DFT results

[DD-r2SCANH with spin-orbit coupling] Ruddlesden-Popper Ba2ZrO4 (I4/mmm, No. 139): theoretical band gap = 5.65 eV
[r²SCAN] palladium diphosphide (C2/c, No. 15): enthalpy of formation = -0.50 eV/atom
[LDA] Ca3YNi8 (R3m, No. 160): volume = 14.1 Å^3/atom
[HSE] Cd2SnSiP4 (I-4, No. 82): theoretical smallest direct gap = 1.98 eV, crystal density = 4.41 g/cc, energy relative to competing phases = 4 meV per atom
[r2SCANh] Mg2TaN3 (Cmc21): theoretical band gap = 4.15 eV
[RPBE] Fe17Ni12 (I-43m), (110) surface, slab: large: RPBE ΔE_ads(*O) = -0.595 eV
[r²SCAN] zinc carbodiimide(110) (I-42d, No. 122): surface formation energy = 0.41 J/m²
[r²SCAN] Pd4AlSi (Pmc2_1, No. 26), slab: large (remark: −0.22 eV on another face): H adsorption energy (r2SCAN) = -0.63 eV
[r²SCAN] RhAlGe (P2_1/m, No. 11): net magnetic moment μ = 0.00 Bohr magnetons per atom
[r²SCAN] zinc metavanadate(310) (Pbcn, No. 60): surface formation energy = 0.58 J/m²
[r²SCAN] Sr2FeAlO6 (Fm-3m, No. 225), neutral aluminum vacancy defect, Al-rich: formation enthalpy = 9.65 eV
[derived from a search for surface states (r2SCAN)] InV3O9 (P2_1/m, No. 11) (remark: the crystal distorts in a learned potential): surface-to-bulk band gap ratio (semilocal DFT) = 95 %
[the study of doping limits (r2SCAN+rVV10, against HSE06's band edges)] Mg3HgTe4 (P-43m, No. 215): upper limit of the Fermi level under n-type doping, measured down from the CBM = 0.03 eV, p-type dopability limit above the valence band edge = 0.36 eV, larger of the doping-limit offsets EC − E_lim(n) and E_lim(p) − EV = 0.36 eV
[RPA, on RPBE's structures] DyZrPd6(001) (P4/mmm, No. 123): E_ads(H) from the RPA = -0.53 eV, ΔE_ads of CO at the RPA level = -0.97 eV, atomic hydrogen adsorption energy minus CO adsorption energy within the random-phase approximation (RPA) = 0.44 eV
[r²SCAN] SrPd4Si4 (I4/m, No. 87) (remark: +0.07 eV on another face): H adsorption energy (r2SCAN) = -0.58 eV
[r²SCAN] α-nickel sulphide (P6_3/mmc, No. 194), nitrogen in an interstitial position (remark: may include the filling of a band): binding energy of a single interstitial N atom = -2.68 eV
[r²SCAN] SrLaAl4 (F-43m, No. 216): crystal density = 4.06 g/cc, energy relative to competing phases = 18 meV per atom, cohesive energy = 3.75 eV/atom, density of states at the Fermi level = 0.52 per eV per atom
[r²SCAN] Mn2RuSi (I-4m2, No. 119): volume = 12.9 Å^3/atom
[r2SCAN+rVV10] KLaSiSe4 (P2_1, No. 4): net magnetic moment μ = 0.00 Bohr magnetons per atom
[r²SCAN] Pt3Au2 (R-3m): volume = 16.1 Å^3/atom
[r²SCAN] Co4Zn2GaGe (R-3m, No. 166): net magnetic moment μ = 0.00 Bohr magnetons per atom
[r²SCAN] SrTi2Nb2O6 (P4/mmm), (110) surface: surface formation energy = 1.41 J/m²
[r²SCAN] W3GaAl3Ge2 (C2, No. 5): volume = 15.0 Å^3/atom
[r2SCAN+rVV10] Ba3Ta2O7(001) (I4/mmm, No. 139): electron work function = 2.60 eV
[r²SCAN] Ba2Sc2O5 (Pbam, No. 55): hole polaron level above the VBM = 1.35 eV, energy gain upon hole self-trapping = 0.51 eV, depth of the self-trapped hole level on O = 1.35 eV
[r²SCAN] Eu2VO4(001) (I4/mmm, No. 139): surface formation energy = 1.02 J/m²
[GGA-PBEsol] Ti8C2N3 (C2/m), dilute Mg solute: solution energy of Mg on the Ti site = 1.02 eV, enthalpy of solution of Mg substituting for Ti at the solubility limit = 1.02 eV, ΔV per Mg-for-Ti substitution = 2.1 Å^3
[r²SCAN] Sr3Sn5 (Cmcm): volume = 31.8 Å^3/atom [experiment: volume 30.90 Å³/atom (diffraction)]
[r2SCAN+rVV10] InGeTe2 (R-3m, No. 166): Wulff shape elongation = 1, equilibrium crystal shape (ECS) flatness = 1.039, surface area fraction of the dominant form on the equilibrium crystal shape = 21 %, average surface energy of the equilibrium crystal shape = 0.39 J/m², formation energy E_f of 5 nm NPs = -0.109 eV/atom, sphericity (Wulff construction) = 0.97
[r²SCAN] AgZn2AlSe4 (I-4, No. 82): crystal density = 5.10 g/cc, energy relative to competing phases = 21 meV per atom, cohesive energy = 3.21 eV/atom
[r²SCAN] Au2CdIn2 (P6_3/mmc, No. 194): bulk modulus = 76 GPa
[r2SCAN+rVV10] BaZnS2 (Pnma, No. 62): shear modulus μ = 28 GPa, modulus of elasticity in tension = 72 GPa